Simulation summary

r2SCAN predicts that La3CoN5 in I4/mcm has a V/N of 15 A^3/atom.

r2SCAN+rVV10 gives AgTlAsTe2 in #14 a V/N of 30 A^3/atom.

r2SCAN+U predicts that VCrO3 in #155 has a V/N of 10 A^3/atom.

r2SCAN predicts that OsReThP2 in #119 has a V/N of 17 A^3/atom.

r2SCAN predicts that Mn5NiLa2O12 in #71 has a V/N of 11 A^3/atom.

PBE gives ZnHfB2O6 in #148 a V/N of 10 A^3/atom.

r2SCAN gives BOF in #173 a V/N of 10 A^3/atom.

r2SCAN gives RhTaB in #63 a V/N of 12 A^3/atom.

r2SCAN+rVV10 gives NaK2Sb in #131 a V/N of 33 A^3/atom.

r2SCAN gives PrMn2As3O12 in P3 a V/N of 11 A^3/atom.

r2SCAN predicts that PrCo9Si2 in I41/amd has a V/N of 13 A^3/atom.

r2SCAN gives Ta3C2N in #186 a V/N of 11 A^3/atom.

r2SCAN gives WBa3B2O9 in #1 a V/N of 15 A^3/atom.

r2SCAN gives WYN3 in #19 a V/N of 12 A^3/atom.

r2SCAN+rVV10 gives AgRb3I4 in #114 a V/N of 40 A^3/atom.

r2SCANh predicts that LuCd2TaO6 in R3 has a V/N of 13 A^3/atom.

r2SCAN+D4 gives BiF5 in C2/c a V/N of 14 A^3/atom. Measurements on BiF5 (I4/m) find a volume of 15.26 Å³/atom (diffraction).

PBE predicts that Cs4GeS4 in P42/nmc has a V/N of 38 A^3/atom.

PBE gives IrTeBr in #216 a V/N of 29 A^3/atom.

r2SCAN predicts that MoThTe2O9 in #15 has a V/N of 15 A^3/atom. Experiment gives it a volume of 14.87 Å³/atom (293 K, diffraction).

r2SCAN+U predicts that Co2Cs3O5 in #6 has a V/N of 22 A^3/atom.

r2SCAN predicts that BaSc2F8 in Fm-3m has a V/N of 27 A^3/atom.

r2SCAN+rVV10 gives Cu2MgBr4 in P-42m a V/N of 25 A^3/atom.

r2SCAN predicts that SnCuSc in #216 has a V/N of 20 A^3/atom.